Calculated properties

Task: estimate the PBEsol result for Na2PbO2 in P212121.
Answer: a-axis lattice constant 5.030 angstrom, unit-cell edge length b 6.753 angstrom, cell length c 9.823 angstrom, density 5.678 g cm⁻³ and avg. NN distance rNN 2.219 angstrom

Q: What does r2SCAN give for monoclinic ordered W0.375Mo0.625N in C2/m?
A: The interaxial angle β in the conventional cell is 90.02 °.

Task: estimate the MACE-MPA-0 (machine-learned potential) result for orthorhombic Sr2HfTiO6 in Amm2.
Answer: incompressibility 134 GPa

Task: estimate the PET-OMat-S (machine-learned potential) result for MnVP2 in P-3m1.
Answer: volume per atom 12.8 A^3/atom

Task: estimate the PBE result for chalcopyrite BeSiN2 (-1.2% uniaxial strain along [001]) (remark: without LO-TO splitting).
Answer: highest phonon wavenumber at q = 0 (without LO–TO splitting) 872 cm-1

Q: What does GW (G₀W₀@PBE) give for H4NF Ih (+1% biaxial strain in the (0001) plane)?
A: The theoretical VBM–CBM gap is 9.67 eV.

Q: What does SevenNet-l3i5 (machine-learned potential) give for tetragonal WCrCuAl5 in P4/mmm?
A: The incompressibility is 156 GPa.

In experiments on CdSe (P63mc), the C44 is 13.4 GPa (hexagonal, single crystal, 298 K), the Poisson's ratio is 0.37, the longitudinal speed of sound is 3.68 km/s (polycrystal, 295 K, ultrasonic pulse-echo), the transverse speed of sound is 1.54 km/s (single crystal, 300 K, piezoelectrically active shear mode) and the Debye temperature is 180 K.
Q: What does SevenNet-0 (machine-learned potential) give for cadmoselite (CdSe)?
A: The C44 is 11.06 GPa, the Poisson's ratio νH in the Hill approximation is 0.373, the polycrystalline longitudinal elastic wave velocity vl is 3.388 km s⁻¹, the polycrystalline transverse sound velocity is 1.526 km s⁻¹ and the ΘD (elastic) is 164.9 K.

Q: What does GFN1-xTB (tight binding) give for hexagonal LiZnC12 in P6/mmm?
A: The volume per atom is 11.4 A^3/atom.

Task: estimate the PBEsol result for tetragonal Na2Mn2AsSb in P4mm (+2.4% uniaxial strain along [110]).
Answer: largest on-site spin moment 3.479 μ_B, energy relative to the unstrained structure 2.192 meV/atom and stress along the uniaxial loading direction (positive for tension) 1.432 GPa

Q: What does MACE-MPA-0 (machine-learned potential) give for orthorhombic Mg2CdZnO4 in Imm2?
A: The incompressibility is 144 GPa.

Q: What does B3LYP give for GeTiO4 in Cmmm?
A: The theoretical minimum vertical band gap is 3.146 eV.

Task: estimate the LDA result for monoclinic Al4GeO8 in C2/m.
Answer: theoretical minimum vertical band gap 3.998 eV

Task: estimate the r2SCAN result for Ag2TaNbO6 in R3 (+2.4% biaxial strain in the (11-20) plane) (remark: doubtful).
Answer: orientationally averaged effective hole mass (harmonic average) 1.900 m_e

Q: What does r2SCAN give for trigonal InAu2Sb3 in P3m1?
A: The density is 8.095 g cm⁻³, the avg. NN distance rNN is 2.722 angstrom, the a-axis lattice constant is 4.538 angstrom, the cell length c is 20.11 angstrom and the ⟨d⟩ from the Au site to its 4 NNs is 2.733 angstrom.

Q: What does LDA give for tetragonal Zr2Ge2TeO in P4mm (remark: doubtful: the average over energy may be far from the value at the Fermi level itself, and can even change the other way)?
A: The DOS near EF (about ±0.2 eV) is 0.169 states/eV per atom.